DFT-PBE predicts that BaAg2Se2 (space group I4/mmm, no. 139) ((001) in-plane biaxial strain of +1%) has a lowest optical phonon at the zone centre (negative if imaginary) of 44.91 cm⁻¹.
DFT-PBE predicts that Zn2SnO4 (space group Pbam, no. 55) (remark: without LO-TO splitting) has a top optical phonon of 637 cm-1. In experiments on Zn2SnO4 (inverse spinel, Fd-3m), the highest zone-centre phonon is 667 cm⁻¹ (ceramic, 300 K, Raman spectroscopy).
LAK predicts that Li2SnWO6 (space group P4/m, no. 83) (under 5 GPa) has a hole mass (harmonic mean over directions) of 1.671 m_e.
DFT-PBEsol predicts that BaGa2H2 (space group P-3m1, no. 164) (uniaxial ε_[0001] = +3%, ε⊥ = 0) has a lowest optical phonon at the zone centre (negative if imaginary) of 94.00 cm⁻¹.
GW (G0W0@PBE) predicts that antifluorite Li2O has a calculated smallest direct gap of 7.595 eV.
HSE06@PBE gives K2TaNbO6 (space group P4/mmm, no. 123) a calculated smallest direct gap of 3.636 eV.
DFT-PBEsol gives Ru2PtNi (space group P4/mmm, no. 123) (under uniaxial strain of +2.4% in the [100] direction) a density of states within about 0.2 eV of the Fermi level of 1.634 states/eV per atom, a mean Fermi velocity of 3.091 10⁵ m/s, an energy relative to the unstrained cell of 6.730 meV/atom and a uniaxial stress, positive in tension of 7.242 GPa.
vdW-DF gives SbBN2 (space group P3m1) a volume of 11.9 Å³/atom.
DFT-PBEsol gives Cd2Mg2S3Te (space group P3m1, no. 156) a calculated smallest direct gap of 0.357 eV.
DFT-PBE gives ordered Sn1.5Ge0.5C (space group Imm2, no. 44) an energy of formation of 0.66 eV/atom.
DFT-PBE gives ordered Hg0.5Zn0.5S (space group P3m1, no. 156) (uniaxial ε_[11-20] = +2%, ε⊥ = 0) a mean distance to the nearest neighbour of 2.455 Å, a shortest distance from S to its first shell of neighbours of 2.360 Å and a longest distance from S to its first shell of neighbours of 2.580 Å.
hybrid DFT (HSE06) gives ZrSiO4 (space group F-43m, no. 216) (fixed TiSiO4 cell) a calculated smallest direct gap of 6.555 eV.